crystal	symmetry	system	theory	remark	result	measured
B20 CoSi	P213	W(Co), 1 in 16	r²SCAN+rVV10	-	calculated energy gap between occupied and unoccupied states 0.000 eV	-
delafossite ScCuO2	R-3m	(11-20) slab, 6.4 Å film	HISS	-	valence band maximum below the vacuum level 5.54 eV	-
tetragonal Zr2BiO2	I4/mmm	(101) slab, 3.5 Å film	HSE06	-	electron work function 3.10 eV	-
tetragonal ordered Mg0.2Cd0.8O	I4/m	(001) slab, 9.2 Å film	HSE12	-	conduction band minimum below the vacuum level 3.70 eV	-
monoclinic CsNaGeF6	C2	-	HSE06	-	median photon energy hν for optical transitions 16.48 eV	-
HfTiSnS6	-	V(Ti)^0 in a sheet, 36-atom cell	r2SCAN	-	conduction band minimum below the vacuum level 5.67 eV	-
rhombohedral Ag3Cu4	R-3m	Mg(Ag) (next to 12 Ag), 16.7% Mg	vdW-DF2	-	density of states within about 0.4 eV of the Fermi energy 0.282 states/eV per atom	-
trigonal LaPdPb	P31m	Mg(Pb), 1 in 9	vdW-DF2	-	density of states within about 0.4 eV of the Fermi energy 0.516 states/eV per atom	-
monoclinic Ba2Ti3Se8	C2/m	(110) slab, 19.8 Å film	PBEsol	-	valence band maximum below the vacuum level 4.42 eV	-
monoclinic InGa6P4Sb3	Cm	-	r2SCAN	-	heat of formation -0.31 eV per atom	-
tetragonal Mg3Sc12Zr	P4/mmm	La(Sc) (site 2 of 5), 1 in 24	r2SCAN	-	energy of substitution 0.40 eV	-
PtS	P42/mmc	Sn substituting for S, 1 in 16	r2SCAN	-	calculated energy gap between occupied and unoccupied states 0.017 eV	-
monoclinic PbSnSSe	Pm	-	r²SCAN+rVV10	-	volume per atom 26.6 A^3/atom	-
NaCNS	Pnma	P substituting for S, 1 in 8	PBEsol	-	energy of substitution 2.32 eV	-
triclinic Ag3AsO4	P-1	N(O) (2-fold site), 1 in 16	r2SCAN	-	largest local spin magnetic moment μ_spin 0.212 μ_B	-
monoclinic Hf5TiN5	C2/m	-	HSE06	-	calculated band-gap energy 0.00 eV	-
hexagonal Ni6TiSi4	P-6m2	-	HSE06	-	volume per atom 11.6 A^3/atom	-
TiNb3CN3	R3m	(11-20) surface, 7.7 Å film	PBEsol	-	electron work function 3.67 eV	-
monoclinic Cd2ZnNAs	P21/m	-	r2SCAN	-	heat of formation 0.15 eV per atom	-
GeP	R3m	sheet, 2 layers	r²SCAN+D3(BJ)	doubtful	valence band maximum below the vacuum level 5.38 eV	-
monoclinic CaLa2Ni4Ga2	C2/m	(001) slab, 8.0 Å film	r2SCAN	-	electron work function 2.50 eV	-
orthorhombic Cu2SiSe3	Cmc21	-	N12	-	reciprocal of the direction-averaged inverse hole effective mass 0.694 mₑ	-
tetragonal Hf2FeIr2CuGa2	P-4m2	-	MACE-MPA-0 (machine-learned potential)	-	elastic stiffness constant C44 67.67 GPa; Hill-averaged Poisson ratio 0.383	-
SrScPt2Ga2	P-3m1	(10-10) surface, 11.4 Å film	r2SCAN	-	E_surf 1.47 J m⁻²	-
TiMo6Co	C2/m	neutral Ti-on-Mo antisite (next to 2 Co, 10 Mo and 2 Ti), 24-atom cell, from the pure elements	r²SCAN+rVV10	doubtful: it includes the strain energy of another functional's geometry	energy of formation -0.51 eV	-
1T-HfSe2	-	Ru(Hf), 11.1% Ru	HISS	doubtful	calculated largest energy gap near the Fermi level 0.818 eV	undoped HfSe2 (1T octahedral layered, P-3m1): band gap = 1.13 eV
Nb4W3Mo4	-	(110) film, about 9 Å thick (on the ordered crystal's own axes), with Co for the outermost W	PBEsol	-	density of states within about 0.2 eV of the Fermi energy 0.941 states/eV per atom; DOS spin polarization near EF -10.05 %; largest local spin magnetic moment μ_spin 0.755 μ_B	-
monoclinic Hf2Zr3SSe9	Cm	-	r²SCAN+D3(BJ)	-	heat of formation -1.60 eV per atom	-
Hf4GaSnN2	P-6m2	Ta substituting for Hf (site 2 of 2), 1 in 16	r2SCAN	doubtful	mean dopant–neighbour distance over the 3 closest atoms 2.204 Å	-
monoclinic MgPb4Se5	C2/m	-	optPBE-vdW	-	me* 0.21 mₑ	-
trigonal Ca2SnTe3	P-3m1	-	PET-OMat-S (machine-learned potential)	-	elastic stiffness constant C44 31.49 GPa; Hill-averaged Poisson ratio 0.244; longitudinal sound speed in the polycrystalline material 3.743 km/s; transverse acoustic velocity vT in polycrystalline form 2.177 km/s; θD from the mean sound velocity 223.9 K	-
monoclinic MnV5B8	C2	-	HSE06	-	magnetic moment 0.23 μB per atom	-